Simulation summary

[rigid-ion Morse (force field)] α-PbO2-type GeO2: volume = 9.3 Å³ per atom [observed: GeO2 (P42/mnm): volume = 9.22 Å³/atom (diffraction)]
[PET-OMat-S (machine-learned potential)] (100)-oriented ordered CoGe0.4Si0.6 surface in #12, 12.0 Å film: surface energy = 0.28 J/m²